Task: estimate the r2SCAN result for Nb3V5O20 [P4].
Answer: calculated smallest direct band-gap energy Eg,dir 1.76 eV

Q: What does Boltzmann equation in r2SCAN+U give for hexagonal GaMoO3 [P6_3/mmc] (temperature: 300, grain: 20)?
A: The mean relative phonon linewidth at 300 K (BTE, r2SCAN+U) is 0.85 % and the coherence fraction κC/κL at 300 K (r2SCAN+U, BTE) is 0.54 %.

Task: estimate the r2SCAN+rVV10 result for (SF3)(BF4) [Cmc21].
Answer: shear modulus G 4 GPa and E 11 GPa

Task: estimate the r2SCAN result for the (0001) surface of GdNb3O6 [P6322].
Answer: surface energy 1.59 J m-2

Q: What does HSE06 give for monoclinic Tl2MgGeSe4 [C2/c]?
A: The calculated smallest direct band-gap energy Eg,dir is 1.39 eV and the calculated band-gap energy (incl. SOC) is 1.31 eV.

Task: estimate the r2SCAN+rVV10 result for tetragonal ordered CdGe0.5Si0.5As2 [I-4].
Answer: aa component of the lattice thermal conductivity tensor at 300 K (BTE with r2SCAN force constants) 7.11 W/(m K), phonon thermal conductivity along b at 300 K from r²SCAN Boltzmann transport calculations 7.11 W/(m K), lattice contribution to the c-axis thermal conductivity at 300 K from Boltzmann transport theory at the r2SCAN level 6.40 W/(m K), phonon mean free path at 50% cumulative lattice thermal conductivity at 300 K (BTE, r2SCAN) 215.3 nm, isotope-pure κph at T = 300 K, averaged over directions (BTE, r2SCAN) 6.97 W/(m K) and four-phonon scattering fraction for heat-carrying modes at 300 K from the Boltzmann transport equation with r2SCAN 14.8 %

When AlP (F-43m) is measured, the density is 2.42 g/cm³ and the cohesive energy is 4.26 eV per atom (bulk 3D crystal).
Q: What does r2SCAN give for orthorhombic AlP (aluminium phosphide) [Iba2]?
A: The density is 2.28 g/cm^3, the E_compound − E_competing phases is 56 meV atom⁻¹ and the atomisation energy per atom is 4.18 eV per atom.

Task: estimate the r2SCAN result for orthorhombic VMnCo4Ge2 [Amm2] (no spin).
Answer: volume per atom 11.2 Å³/atom

Task: estimate the HSE06 result for ZnThN2 [P63/mmc].
Answer: net magnetic moment μ 0.00 μ_B/atom

Q: What does r2SCANh give for hexagonal LaHSe [P6_3/mmc]?
A: The net magnetic moment μ is 0.00 μ_B/atom.

Q: What does r2SCAN+rVV10 give for tetragonal Tl4BaSe7 [P4/mbm]?
A: The density is 7.56 g/cm^3, the E_compound − E_competing phases is 23 meV atom⁻¹ and the atomisation energy per atom is 3.19 eV per atom.

Task: estimate the HSE06 result for Mg6SeS5 [P-4m2].
Answer: E_f -1.46 eV per atom

Task: estimate the r2SCAN+rVV10 result for Al4SnSb2Te [I-4].
Answer: E_f -0.18 eV per atom

Task: estimate the r2SCAN result for tetragonal La2BiOF [I-4m2].
Answer: calculated band-gap energy 0.64 eV

Q: What does r2SCAN, from the Fermi surface give for orthorhombic Hf3InN [Cmcm]?
A: The average unscreened plasma frequency is 3.79 eV.

Task: estimate the PBEsol result for VW [Cmmm].
Answer: shear modulus G 81 GPa and E 220 GPa

Q: What does r2SCAN give for the (111) surface of orthorhombic Ta5W4B2 [Cmmm]?
A: The work function φ is 4.68 eV.

Task: estimate the r2SCAN result for orthorhombic RhIr3O8 [Cmmm].
Answer: net magnetic moment μ 0.00 μ_B/atom

Task: estimate the r2SCAN, with HSE06's ε∞ result for hexagonal gadolinia.
Answer: maximum phonon frequency ω_max at Γ (with NAC) 614 1/cm

Q: What does the Bethe-Salpeter equation (on r2SCAN's bands) give for triclinic Hg5S4O14 [P-1]?
A: The S1 exciton binding energy (BSE) is 0.801 eV, the energy of the lowest singlet exciton relative to the lowest triplet is 1118.5 meV, the oscillator strength of the first bright exciton along its strongest polarization direction is 15.2 per nm³, the total oscillator strength of the first bright excitonic transition is 5.07 per nm³, the E(first non-dark singlet) − E(S1) is 0.000 meV and the E(first bright exciton) − E(S1) is 0.000 meV.

Q: What does r2SCAN give for trigonal BiCdTeI3 [P3m1]?
A: The E_compound − E_competing phases is 3 meV atom⁻¹.

Task: estimate the the Boltzmann equation for a metal (on r2SCAN's electron-phonon coupling, with PBEsol's spin-orbit correction) result for orthorhombic CoNiPtSi6 [Imm2] (spin-orbit: if heavy).
Answer: phonon-limited electrical resistivity at 300 K (r2SCAN, including any spin-orbit correction) 9.40 micro-ohm cm, ρph(300 K) along the best-conducting direction (r2SCAN, SOC-corrected where applicable) 8.78 micro-ohm cm, resistivity anisotropy ρ_max/ρ_min (r2SCAN, with any spin-orbit correction) 1.13, electronic mean free path ℓ at T = 300 K 24.2 nm, electron transport relaxation time τtr at 300 K (Drude model, r2SCAN, incl. any SOC correction) 23.9 fs and 300 K resistivity of 8-nm-wide square nanowires from r2SCAN, corrected for spin-orbit interaction where applicable 33.8 micro-ohm cm

Task: estimate the r2SCAN+rVV10 result for the (100) surface of delta-GeS2 [I41/acd].
Answer: surface energy 0.60 J m-2

Task: estimate the r2SCAN+U result for Li2MnF6 [R3].
Answer: density 3.18 g/cm^3 and E_compound − E_competing phases 29 meV atom⁻¹

Task: estimate the r2SCAN result for orthorhombic RbPd2P2 [Cmcm].
Answer: volume per atom 23.6 Å³/atom

When Sc2O3 (Ia-3) is measured, the cohesive energy is 7.03 eV per atom (with the zero-point motion left in, extrapolated to 0 K, from enthalpies of formation and atomisation). When Sc2O3 (cubic, Ia-3) is measured, the density is 3.86 g/cm³ (293 K).
Task: estimate the r2SCAN result for monoclinic Sc2O3 (scandia) [C2/m].
Answer: density 3.81 g/cm^3, E_compound − E_competing phases 81 meV atom⁻¹ and atomisation energy per atom 7.08 eV per atom

Q: What does r2SCAN+rVV10 give for monoclinic ordered PrI0.5Br0.5Cl2 [Pm]?
A: The volume per atom is 28.2 Å³/atom.

Task: estimate the r2SCAN result for tetragonal AlSnNbO6 [P4_2nm].
Answer: E_f -2.64 eV per atom

Q: What does r2SCAN give for sillimanite (Al2SiO5)?
A: The exothermicity of the reaction with ice is 0.29 eV per molecule and the mass of H₂O taken up from ice in the first step relative to the material's initial mass is 11.1 %.

Q: What does HSE06 give for monoclinic Zr2Ta2O9 [P2/m]?
A: The calculated smallest direct band-gap energy Eg,dir is 4.96 eV.

Task: estimate the r2SCAN+rVV10 result for tetragonal Cd2ZnAs2 [I4_1/acd].
Answer: net magnetic moment μ 0.00 μ_B/atom

Task: estimate the r2SCAN result for tetragonal Be2ZrGeN4 [I-42m].
Answer: ε_elec from r2SCAN 6.07